Calculated properties

* TaWN2 (Pmm2), under biaxial strain of +3% in the (010) plane: PBE mean atomic volume 11.1 Å³/atom
* Hf2TiS3Se3 (P3m1): PET-OMAD-S+D3(BJ) (machine-learned potential) C44 24.76 GPa
* Cu2InGaO4 (P-3m1), under biaxial strain of +0.8% in the (10-10) plane: PBE strain energy Es 1.350 meV per atom, average of the two in-plane principal stresses (tension taken as positive) 2.144 GPa
* AlInGa2O6 (R3): PBEsol (remark: doubtful) direction-averaged hole mass mh (harmonic mean) 1.709 m₀
* Zn4SeS3 (P-43m): revPBE+D3(BJ) CBM effective mass 0.17 m₀
* SrAlSi (P-6m2): PBEsol theoretical E_gap 0.00 eV; vs experimental value: SrAlSi (phase not stated): band gap = 0 eV (a metal, no gap)
* FeCoNi2B4 (Pm): rSCAN density of states within about 0.2 eV of the Fermi energy 0.386 states/eV per atom
* W2Ga3 (P4/m): PBEsol enthalpy of formation 0.22 eV per atom
* Zn5Se3Te2 (Imm2), uniaxially strained by -1% along [001]: PBEsol CBM effective mass 0.09 m₀
* PrSmO3 (P2/m): PBEsol unit-cell parameter a 5.809 angstrom, b 3.779 angstrom, unit-cell edge length c 6.490 angstrom, mass density 7.910 g cm⁻³, mean nearest-neighbor separation 2.311 angstrom, ∠(a, c) of the conventional cell 90.32 °
* SnCdO2 (Cm), Cm configuration, 33% heteroatomic pairs: MACE-MPA-0 (machine-learned potential) E_rel (reference: Cm ordering, 100% unlike pairs) 70.32 meV per atom
* K2Fe4Zn2O7 (P42/mnm): PBE+U magnetic moment 0.00 μB per atom
* P (Cmce), under biaxial strain of -0.5% in the (010) plane: PBE+D3(BJ) density of states within about 0.2 eV of the Fermi energy 0.050 states/eV per atom, strain energy Es 0.556 meV per atom, average of the two in-plane principal stresses (tension taken as positive) -0.878 GPa
* KAg2PS4 (I-42m): PBEsol enthalpy of formation -0.50 eV per atom
* ScTlS2 (P63/mmc), under biaxial strain of +2.4% in the (10-10) plane: HSE06 theoretical Eg^dir 2.779 eV
* AlCl3, ultrathin sheet, biaxial in-plane strain ε = +1%: HSE06@PBE ionization potential 9.02 eV
* Ga2AsBi (P-4m2), under biaxial strain of -2.25% in the (110) plane: AM05 (remark: without LO-TO splitting) top zone-centre optical mode 233 cm-1
* CsScMo2O8 (P-3m1), uniaxially strained by +0.5% along [1-100]: PBE (remark: doubtful) direction-averaged hole mass mh (harmonic mean) 3.561 m₀
* SiO2 (I41/amd): BKS (force field) energy difference ΔE with respect to the P21 phase -158.2 meV per atom
* RuMoSi4 (P4/mmm): r2SCAN theoretical E_gap 0.00 eV
* WCl6 (Im-3m), under biaxial strain of +0.5% in the (001) plane: rev-vdW-DF2 strain energy Es -0.027 meV per atom, average of the two in-plane principal stresses (tension taken as positive) 0.105 GPa
* KVF5 (Pmc21): PBE+U unit-cell parameter a 5.729 angstrom, b 7.691 angstrom, unit-cell edge length c 10.10 angstrom
* GaAlAsSb (P3m1): r2SCAN softest optical mode frequency at q = 0 (negative if unstable) 64.66 cm-1
* Pb2TiSnO6 (Pmm2): MACE-MPA-0 (machine-learned potential) softest optical mode frequency at q = 0 (negative if unstable) -41.35 cm-1
* 2H delafossite CuAlO2: PET-OMat-S (machine-learned potential) (remark: without LO-TO splitting) top zone-centre optical mode 818 cm-1; vs experimental value: CuAlO2 (delafossite 3R, R-3m): highest zone-centre phonon = 773 cm⁻¹ (powder, 300 K, Raman spectroscopy)
* ZrTe2 (P-3m1), P = 3 GPa: LDA K0 54 GPa
* PbCdS2 (P3m1): PET-OMAD-S (machine-learned potential) mean atomic volume 29.2 Å³/atom
* Ga4Te2SeS (P3m1), uniaxially strained by -0.8% along [11-20]: PBE+D3(BJ) unit-cell parameter a 3.896 angstrom, unit-cell edge length c 32.24 angstrom, mass density 5.078 g cm⁻³, mean nearest-neighbor separation 2.496 angstrom, shortest center-to-vertex distance in the S coordination polyhedron 2.434 angstrom, maximum distance from S to its first-shell neighbors 2.444 angstrom
* ZrTiTaN3 (P3m1): PBEsol density of states within about 0.4 eV of the Fermi energy 0.394 states/eV per atom
* BiSbS3 (C2), +3% biaxial strain in the (001) plane: r2SCAN+D4 mean atomic volume 27.7 Å³/atom
* Sb2Te3, ultrathin sheet, uniaxially strained in-plane by +4%, normal to a shortest lattice vector: LDA lateral strain ε_lat (in-plane) -0.611 %
* Cu2O (Fm-3m): r2SCAN theoretical E_gap 0.00 eV; vs experimental value: Cu2O (phase not stated): band gap = 2.1 eV (298 K, from conductivity slope or optical absorption edge, not stated which)